Crystal, Symmetry, Case, Method, Remark, Result, lab value
trigonal AlCuPt₂, P3m1, -, DFT (r2SCAN), without LO-TO splitting, maximum zone-center phonon frequency (no LO-TO splitting) 371 1/cm, -
cubic ZnLa, Pm3̄m, at 2 GPa, DFT-PBEsol, -, average volume per atom 24.2 Å³/atom, ZnLa (Pm-3m) at ambient pressure: volume = 26.37 Å³/atom (diffraction)
LaMgBN, P4/nmm, -, DFT-PBEsol, without LO-TO splitting, maximum zone-center phonon frequency (no LO-TO splitting) 1072 1/cm, -
trigonal NbSiC₂, P3m1, -, PET-OMat-S (machine-learned potential), -, bulk modulus 185 GPa, -
cubic AuAg₃Mg₄Sb₄, P4̄3m, -, PET-OMAD-S (machine-learned potential), -, shear modulus (VRH average) 16.40 GPa; Young's modulus (Voigt–Reuss–Hill average) 45.30 GPa; maximum phonon frequency at Γ (simulation cell) 207.4 1/cm; formation energy referenced to the F4̄3m phases of MgAgSb and MgAuSb 3.752 meV atom⁻¹; Poisson's ratio ν_H in the Hill approximation 0.381; longitudinal wave velocity of the polycrystalline aggregate 3.551 km/s, -
tetragonal W₂TaMo, P4/mmm, -, PET-OMat-S (machine-learned potential), -, C44 84.29 GPa; Poisson's ratio ν_H in the Hill approximation 0.332; longitudinal wave velocity of the polycrystalline aggregate 4.888 km/s; transverse wave speed c_T in a polycrystalline solid 2.451 km/s; elastic-constant Debye temperature T_D 321.4 K, -
CaF2-type NiSi₂, -, at 6 GPa, DFT (r2SCAN), -, resistivity ρ at 300 K 11.1 uOhm cm, NiSi2 (Fm-3m) at ambient pressure: resistivity = 50 μΩ cm (approximate)
AgPt, P-3m1, -, DFT (LDA), doubtful, electronic density of states near the Fermi level (within about 0.2 eV) 0.628 states/eV per atom; average Fermi velocity 5.764 10⁵ m/s, -